First-principles data

SnGeO4 (Cmmm, #65), uniaxially strained by -1.2% along [010] / DFT-LDA / calculated bandgap energy 0.98 eV
Mg6TeS2Se3 (C2, #5) / mBJ / calculated bandgap energy 3.70 eV
SiO2 (Ima2), +1.5% uniaxial strain along [100], other dimensions held / HSE06@PBE / calculated bandgap energy 7.43 eV; vs measured: unstrained SiO2 (amorphous, fused silica): band gap 9.0 eV (298 K)
In2GaP3 (Imm2, #44), shear strain of +2.25% between the [010] and [001] directions / DFT (r2SCAN) / calculated bandgap energy 1.26 eV
RbBr (Pm-3m, #221), in the unit cell of CsBr / GW (G₀W₀@LDA) / calculated bandgap energy 5.98 eV; vs measured: unstrained RbBr (Fm-3m): band gap 7.2 eV
Li2GeMoO6 (R-3) / WC / calculated bandgap energy 2.34 eV
LaZn3Si2 (P6/mmm), started as P63/mcm / DFT (r2SCAN) / calculated bandgap energy 0.00 eV
GeSb2Te4, 2D slab / DFT (PBE) / calculated bandgap energy 0.30 eV
Ta3NbAs3P (C2, #5) / hybrid DFT (HSE06) (remark: doubtful: the step to a band edge, which was taken from another method's bands, may not hold here) / calculated bandgap energy 0.25 eV
Ga2NAs (P3m1, #156), in the unit cell of Ga2NP / DFT (PBE) / calculated bandgap energy 0.00 eV
anatase-type ZrO2, ε_biax = +2% in the (001) plane, all other strains zero / B3LYP / calculated bandgap energy 5.67 eV; vs measured: unstrained ZrO2 (phase not stated): band gap 5.68 eV
CoNi2Al3 (C2/m, #12) / LAK / calculated bandgap energy 0.00 eV